At the DFT (PBEsol) level, TaTi3Co12 [Immm] (at 3 GPa) shows a N(E) within ~0.4 eV of E_F of 1.291 states/eV per atom, a spin polarisation in the vicinity of the Fermi level of -36.54 % and a maximum spin magnetic moment on a single atom of 1.186 Bohr magnetons.
At the HSE06+D3(BJ) level, TiNb3S4Se4 [P3m1] shows a N(E) within ~0.4 eV of E_F of 0.191 states/eV per atom, a spin polarisation in the vicinity of the Fermi level of -51.11 % and a maximum spin magnetic moment on a single atom of 0.566 Bohr magnetons.
According to r2SCAN meta-GGA, AgAuCu3In [P3m1] has a N(E) within ~0.4 eV of E_F of 0.284 states/eV per atom.
At the HSE06 hybrid DFT level, Ti6NbAl5 [P2/m] (at 16 GPa) shows a N(E) within ~0.4 eV of E_F of 0.501 states/eV per atom.
At the GAM level, Ba2CuNi3P8 [P-4m2] (-2.4% uniaxial strain along [110]) shows a N(E) within ~0.4 eV of E_F of 0.324 states/eV per atom, a strain energy of 3.721 meV/atom and a uniaxial stress σ (positive in tension) of -2.674 GPa.
At the HSE06 hybrid DFT level, MoZrSeTe3 [P3m1] shows a N(E) within ~0.4 eV of E_F of 0.175 states/eV per atom.
According to TPSS, Ti7C2N5 [C2/m] (at 4 GPa) has a N(E) within ~0.4 eV of E_F of 0.369 states/eV per atom.
According to r2SCAN meta-GGA, NbMoSe4 [P-3m1] (+1.5% uniaxial strain along [11-20]) has a N(E) within ~0.4 eV of E_F of 0.381 states/eV per atom.
According to DFT (PBEsol), Ag6SeO6 [R-3] (on the lattice of Ag6TeO6) has a N(E) within ~0.4 eV of E_F of 0.297 states/eV per atom.
At the DFT (PBEsol) level, Nb7Co6 [R-3m] (+2% uniaxial strain along [1-100]) shows a N(E) within ~0.4 eV of E_F of 1.076 states/eV per atom, a strain energy of 4.787 meV/atom and a uniaxial stress σ (positive in tension) of 5.954 GPa.
According to DFT-LDA, Sn2N3O10 [Cm] has a N(E) within ~0.4 eV of E_F of 0.245 states/eV per atom.
According to HSE06 hybrid DFT, Cu6MgGe [Amm2] has a N(E) within ~0.4 eV of E_F of 0.218 states/eV per atom.
At the DFT-LDA level, AmAs [R-3m] (remark: not the ground state) shows a N(E) within ~0.4 eV of E_F of 2.237 states/eV per atom and a maximum spin magnetic moment on a single atom of 6.012 Bohr magnetons.
According to BEEF-vdW, Fe2RuNi2Cu [C2] (spins up-up-down) has a N(E) within ~0.4 eV of E_F of 1.134 states/eV per atom, a spin polarisation in the vicinity of the Fermi level of -1.91 %, a maximum spin magnetic moment on a single atom of 2.397 Bohr magnetons and an energy difference E − E(ferromagnetic start) of 54.77 meV per Fe atom.
As measured, LaFeO3 (orthorhombic perovskite, Pnma) has an ordered moment of 4.6 μB (for Fe). According to DFT (PBEsol), LaFeO3 (lanthanum ferrite) [R-3c] (spins 90° spiral) has a N(E) within ~0.4 eV of E_F of 0.630 states/eV per atom and a maximum spin magnetic moment on a single atom of 2.440 Bohr magnetons.
At the HISS level, Nb3AlN2 [P63/mmc] shows a N(E) within ~0.4 eV of E_F of 0.460 states/eV per atom.
According to DFT (PBEsol), TiVWCo9 [R3m] has a N(E) within ~0.4 eV of E_F of 1.108 states/eV per atom.
At the DFT (PBEsol) level, YTaBi2O8 [Cmmm] shows a N(E) within ~0.4 eV of E_F of 0.231 states/eV per atom.
According to HSE06 hybrid DFT, V2MoIr9 [P4/mmm] has a N(E) within ~0.4 eV of E_F of 0.438 states/eV per atom.
According to HSE06 hybrid DFT, CoPt2Ni9 [P-3m1] has a N(E) within ~0.4 eV of E_F of 0.298 states/eV per atom, a spin polarisation in the vicinity of the Fermi level of -38.66 % and a maximum spin magnetic moment on a single atom of 2.091 Bohr magnetons.
According to LDA (VWN), CrZn12 [Im-3] (remark: not the ground state) has a N(E) within ~0.4 eV of E_F of 0.434 states/eV per atom, a spin polarisation in the vicinity of the Fermi level of 0.23 % and a maximum spin magnetic moment on a single atom of 2.255 Bohr magnetons.
At the HSE06+D3(BJ) level, HfSn3TeS7 [Pm] shows a N(E) within ~0.4 eV of E_F of 0.082 states/eV per atom.
According to HISS, LaCe2Sn3Bi6 [C2/m] has a N(E) within ~0.4 eV of E_F of 0.700 states/eV per atom.
According to MS0, TaNb6WC4 [P3m1] (at 2 GPa) has a N(E) within ~0.4 eV of E_F of 0.387 states/eV per atom.